{"formula": "SrIn2SnO6", "sg": "R3", "case": "with the lattice vectors of CaIn2SnO6", "xc": "DFT-HSE06", "calculated Eg (direct) [eV]": 3.385}
{"formula": "Rb2Te5", "sg": "C2/m", "case": "with the lattice vectors of Cs2Te5", "xc": "HSEsol", "calculated Eg (direct) [eV]": 1.299}
{"formula": "CaMgGe", "sg": "F-43m", "xc": "GW (G0W0@r²SCAN)", "calculated Eg (direct) [eV]": 1.874}
{"formula": "Mg3GeS4", "sg": "I-42m", "xc": "DD-r²SCANH", "calculated Eg (direct) [eV]": 3.321}
{"formula": "Cu2HgSnS4", "sg": "I-42m", "xc": "r²SCANh+SOC", "calculated Eg (direct) [eV]": 0.534, "observed": "band gap = 0.83 eV (powder, UV/Vis/NIR diffuse reflectance)"}
{"formula": "Sn2SSe3", "sg": "C2", "xc": "PBEsol0", "calculated Eg (direct) [eV]": 2.979}
{"formula": "RaAuSF", "sg": "P4/nmm", "case": "on the lattice of RaAgSF", "xc": "DFT-PBEsol", "calculated Eg (direct) [eV]": 0.279}
{"formula": "TlGaAl3As5", "sg": "Imm2", "xc": "B1WC", "calculated Eg (direct) [eV]": 1.286}
{"formula": "orthorhombic LaYO3", "xc": "B3LYP", "calculated Eg (direct) [eV]": 6.662}
{"formula": "Zn2InGa3O8", "sg": "R-3m", "xc": "GW (G0W0@r²SCAN)", "calculated Eg (direct) [eV]": 4.133}
{"formula": "KAg2PTe4", "sg": "I-42m", "xc": "vdW-DF3-opt1", "calculated Eg (direct) [eV]": 0.318}
{"formula": "α-SnS", "sg": "Pnma", "case": "+2% biaxial strain in the (100) plane, other dimensions held", "xc": "DFT-r2SCAN", "calculated Eg (direct) [eV]": 1.673, "observed": "unstrained SnS (orthorhombic, Pnma): smallest direct gap = 1.3 eV (approximate)"}
{"formula": "LiAgSO4", "sg": "I-4", "xc": "DFT-r2SCAN", "calculated Eg (direct) [eV]": 3.734}
{"formula": "LuBrI2", "sg": "P21/m", "case": "-1.5% (010) biaxial strain", "xc": "HSE06+D3(BJ)", "calculated Eg (direct) [eV]": 3.275, "ΔE vs. the undeformed cell [meV atom⁻¹]": 1.421, "mean in-plane stress (negative in compression) [GPa]": -0.460}
{"formula": "Ga3AlNP3", "sg": "Pmm2", "xc": "GW (G0W0@HSE06)", "calculated Eg (direct) [eV]": 1.862}
{"formula": "ScNiAs", "sg": "F-43m", "case": "-0.5% (001) biaxial strain", "xc": "AM05", "calculated Eg (direct) [eV]": 1.317}
{"formula": "BeCd3Te4", "sg": "Amm2", "xc": "vdW-DF2", "calculated Eg (direct) [eV]": 0.447}
{"formula": "Ga2Al2TeS3Se2", "sg": "P1", "xc": "HISS", "calculated Eg (direct) [eV]": 3.428}
{"formula": "Sr2Cd3O5", "sg": "Immm", "xc": "HISS", "remark": "doubtful", "calculated Eg (direct) [eV]": 2.699}
{"formula": "SrCa4O5", "sg": "C2/m", "xc": "HISS", "calculated Eg (direct) [eV]": 6.338}
{"formula": "Mg3ZnO4", "sg": "Pm-3m", "case": "at 15 GPa", "xc": "DFT-HSE06", "calculated Eg (direct) [eV]": 6.018}
{"formula": "In3P2As", "sg": "C222", "xc": "DFT-HSE06", "calculated Eg (direct) [eV]": 1.011}
{"formula": "Al4NP3", "sg": "P-4m2", "xc": "evGW@r²SCAN", "calculated Eg (direct) [eV]": 2.287}
{"formula": "CN", "sg": "Pnnm", "case": "under uniaxial strain of -0.5% in the [010] direction", "xc": "GLLB-SC", "calculated Eg (direct) [eV]": 6.179}